Calculated properties

[DFT (PBEsol)] Al1 Pt2 Sr2 [Immm, #71]: volume = 23.2 Å³/atom
[DFT (r2SCAN)] BaCaMg2Nb2N6 [Pmmn]: volume = 14.2 Å³/atom
[DFT (r2SCAN)] Ni2 O1 Zr4 [Fd3̄m, #227]: volume = 16.2 Å³/atom
[DFT (r2SCAN)] Bi1 O6 Sb1 Sr1 [P312, #149]: volume = 15.3 Å³/atom
[DFT (r2SCAN)] Al5 Ba2 Ir7 Pt2 Zr3 [P4mm, #99]: volume = 18.8 Å³/atom
[HSE06+D3] Ba1 Cd2 Te4 Zn1 [I4̄, #82]: volume = 31.4 Å³/atom
[DFT (r2SCAN)] In1 Ni1 [C2/m, #12]: volume = 16.4 Å³/atom
[r2SCAN+rVV10] F2 Ge1 O1 [Pnma, #62]: volume = 11.2 Å³/atom
[DFT (r2SCAN)] Al1 Ta1 W2 [P4/nmm, #129]: volume = 16.3 Å³/atom
[r2SCAN+D4] O15 S2 Te3 [P2₁/m, #11]: volume = 12.8 Å³/atom
[r2SCAN+U] Cr1 Cs2 F6 Na1 [Fm3̄m, #225]: volume = 16.4 Å³/atom; vs experiment: Cr1 Cs2 F6 Na1 (R-3m): volume 17.06 Å³/atom (diffraction)
[r2SCAN+rVV10] Ba7 O1 Te6 [R3̄, #148]: volume = 39.6 Å³/atom
[DFT (r2SCAN)] Ba3 O6 Si1 [C2/c, #15]: volume = 16.8 Å³/atom
[DFT (r2SCAN)] CaPtIn4 [Cmcm]: volume = 23.6 Å³/atom
[r2SCAN+rVV10] As3 S4 W2 [P312, #149]: volume = 21.9 Å³/atom
[DFT (r2SCAN)] Ca3 P2 [C2/m, #12]: volume = 27.2 Å³/atom
[r2SCAN+U] Bi1 Ni14 O56 Tl1 Y16 [C2/m, #12]: volume = 11.1 Å³/atom
[r2SCAN+rVV10] Cl1 In1 [I4̄2m, #121]: volume = 28.0 Å³/atom; vs experiment: Cl1 In1 (P213): volume 29.56 Å³/atom (diffraction)
[DFT (r2SCAN)] NdCo2Al [C2/m]: volume = 17.0 Å³/atom
[r2SCAN+rVV10] Nb1 Te4 [P4/ncc, #130]: volume = 29.7 Å³/atom; vs experiment: Nb1 Te4 (P4/mcc): volume 28.88 Å³/atom (diffraction)
[hybrid DFT (HSE06)] O8 Ti3 Zn2 [P6₃mc, #186]: volume = 10.9 Å³/atom
[r2SCAN+rVV10] HgCdZn2Te4 [I-4]: volume = 31.2 Å³/atom
[r2SCAN+rVV10] TlSmS2 [R-3m]: volume = 26.8 Å³/atom
[DFT (r2SCAN)] B1 Ir2 Mo2 [P6₃/mmc, #194]: volume = 13.3 Å³/atom